Computed values

Within HSE06@PBE, ZrSiO4 in No. 186 is found to have a calculated minimum direct band gap of 6.463 eV.
ordered CdSe0.5Te0.5 in No. 38 was studied in GGA-PBE, where its near-Fermi-level density of states (DOS, window half-width ≈ 0.2 eV) equals 0.171 states/eV per atom and its average Fermi velocity equals 3.818 10⁵ m/s.
Experimentally, PbFCl (P4/nmm) has a band gap of 5.2 eV (single crystal, reflection spectroscopy). Within LDA, matlockite PbFCl is found to have a calculated minimum direct band gap of 3.235 eV.
Within SevenNet-0 (machine-learned potential), ordered ZnS0.75Te0.25 in No. 8 is found to have a cell volume per atom of 22.5 Å³ per atom.
MgZn6O7 in Imm2 was studied in rigid-ion Morse (force field), where its cell volume per atom equals 11.7 Å³ per atom.
Within GGA-PBEsol, a freestanding sheet of ZrS2 is found to have a formation energy from the elements of -1.66 eV per atom.
In2Al4N5Sb in No. 156 (-2% biaxial strain in the (0001) plane) was studied in LDA, where its cell volume per atom equals 13.5 Å³ per atom.
AlB3As4 in No. 12 was studied in r2SCAN+D3(BJ), where its formation energy from the elements equals 0.01 eV per atom.
Within GFN1-xTB (tight binding), ordered W0.5Mo0.5S2 in No. 164 (+0.5% biaxial strain in the (0001) plane) is found to have a cell volume per atom of 17.4 Å³ per atom.
Hf2CSi in No. 166 was studied in optB88-vdW, where its near-Fermi-level density of states (DOS, window half-width ≈ 0.2 eV) equals 0.365 states/eV per atom.
Mg5ZnO6 in C2/m (+3% shear strain between [001] and [010]) was studied in HSE06@PBE, where its calculated minimum direct band gap equals 5.729 eV.
Within PET-OMat-S (machine-learned potential), InZnH3 in No. 221 (remark: doubtful: the cell is unstable against strain in DFT) is found to have a bulk modulus K of 49 GPa.
Au3In in No. 221 was studied in GGA-PBEsol (remark: without LO-TO splitting), where its highest Γ-point phonon frequency equals 138 cm^-1.
VFeSb in No. 216 (on the lattice of NbFeSb) was studied in PBE+U (remark: doubtful), where its softest optical mode frequency at q = 0 (negative if unstable) equals 162.8 cm^-1.
Within r²SCAN, a freestanding sheet of ScTeCl is found to have a mean nearest-neighbour distance of 2.450 Å, a thickness t measured between outermost atomic centres of 5.908 Å, a lattice constant a of 4.480 Å and a lattice parameter b of 6.240 Å.
HoAs in No. 225 (+1.5% biaxial strain in the (110) plane) was studied in PET-OMat-S (machine-learned potential) (remark: not the ground state), where its strain energy equals 5.025 meV per atom and its mean in-plane stress (negative in compression) equals 2.168 GPa.
Within GGA-PBE, Y6ScGaN8 in C2/m is found to have a calculated minimum direct band gap of 0.625 eV.
As measured, GaP (F-43m) has a smallest direct gap of 2.9 eV (0 K). zinc-blende GaP in F-43m was studied in RPBE+D3, where its calculated minimum direct band gap equals 1.682 eV.
Within PET-OMAD-S (machine-learned potential), ordered In0.25Sc0.5Al0.25N in No. 156 is found to have a Hill shear modulus of 51.68 GPa, an isotropic Young's modulus in the Voigt–Reuss–Hill (VRH) scheme of 138.9 GPa, a c11 of 226.6 GPa, a c12 of 114.7 GPa, a c13 of 117.3 GPa and a c33 of 187.2 GPa.
In experiments on HfO2 (P21/c), the shear modulus is 109.2 GPa (powder, sonic resonance at room temperature) and the Young's modulus is 283.6 GPa (powder, sonic resonance at room temperature). Within r²SCAN, cubic HfO2 in Fm-3m is found to have a hole effective mass (harmonic mean over directions) of 0.710 m_0, a Hill shear modulus of 124.7 GPa, an isotropic Young's modulus in the Voigt–Reuss–Hill (VRH) scheme of 325.4 GPa, a c11 of 611.1 GPa and a c12 of 111.4 GPa.
ZrSiC2 in No. 186 (+2.4% biaxial strain in the (0001) plane, other dimensions held) was studied in GGA-PBEsol, where its mean nearest-neighbour distance equals 1.996 Å, its minimum distance from Si to its nearest neighbors equals 1.914 Å and its first-shell Si bond distance (max.) equals 2.025 Å.
NiSi in No. 59 (-2.25% uniaxial strain along [100], other dimensions held) was studied in LDA, where its near-Fermi-level density of states (DOS, window half-width ≈ 0.2 eV) equals 0.255 states/eV per atom, its average Fermi velocity equals 5.986 10⁵ m/s, its strain energy equals 4.236 meV per atom and its longitudinal stress in uniaxial tension (+) or compression (−) equals -5.454 GPa.
1T-HfSe2 in P-3m1 was studied in LDA (remark: without LO-TO splitting), where its highest Γ-point phonon frequency equals 220 cm^-1.
La3Sn2N3O4 in Immm was studied in HSE03, where its calculated VBM–CBM gap equals 1.95 eV.
Within GGA-PBEsol, ordered MoS0.5SeTe0.5 in No. 156 is found to have a hole effective mass (harmonic mean over directions) of 1.010 m_0.
ScInAlN3 in Imm2 (-1% uniaxial strain along [001]) was studied in SevenNet-l3i5 (machine-learned potential), where its strain energy equals 0.996 meV per atom and its longitudinal stress in uniaxial tension (+) or compression (−) equals -2.892 GPa.
Experimentally, BN (hexagonal (layered), P63/mmc) has a smallest direct gap of 6.42 eV (film, 300 K, photocurrent excitation spectroscopy). Within GW (G0W0@PBE), w-BN in No. 186 (-2% uniaxial strain along [11-20]) is found to have a calculated minimum direct band gap of 10.24 eV.
PbCdSSe in P-6m2 (at 3 GPa) was studied in PBEsol+D3(BJ), where its calculated VBM–CBM gap equals 0.00 eV.
Within MACE-MPA-0 (machine-learned potential), ordered In0.5Ga0.5Se0.25Te0.75 in No. 25 (at 4.5 GPa) is found to have a cell volume per atom of 25.3 Å³ per atom.
Ca2H3NO6 in No. 189 was studied in r²SCAN, where its cell volume per atom equals 9.6 Å³ per atom.
Within PET-MAD-S 1.6 (machine-learned potential), Ge7C in No. 38 is found to have a Hill shear modulus of 41.55 GPa, an isotropic Young's modulus in the Voigt–Reuss–Hill (VRH) scheme of 104.2 GPa, a Poisson's ratio (Voigt–Reuss–Hill average) of 0.255, an empirical Vickers hardness estimate of 6.274 GPa, a polycrystalline P-wave velocity of 4.949 km/s and a polycrystalline transverse sound velocity of 2.840 km/s.
In the lab, Sc (P63/mmc) shows a density of 3 g/cm³ (α, 300 K) and a = 3.309, c = 5.268 Å (α, 298 K). hcp Sc was studied in GGA-PBEsol, where its ρ equals 3.155 g/cm^3, its mean nearest-neighbour distance equals 3.169 Å, its lattice constant a equals 3.278 Å, its c-axis lattice parameter equals 5.084 Å and its ⟨dNN⟩ (Sc site, 12-fold coordination) equals 3.224 Å.